{"formula": "PbSiCSn", "sg": "R3m, No. 160", "case": "under 3 GPa", "xc": "WC", "average volume per atom [Å³ per atom]": 20}
{"formula": "AgBiSe2", "sg": "P3m1", "xc": "PBEsol", "average volume per atom [Å³ per atom]": 30, "measured": "AgBiSe2 (R-3m): volume = 24.77 Å³/atom (diffraction)"}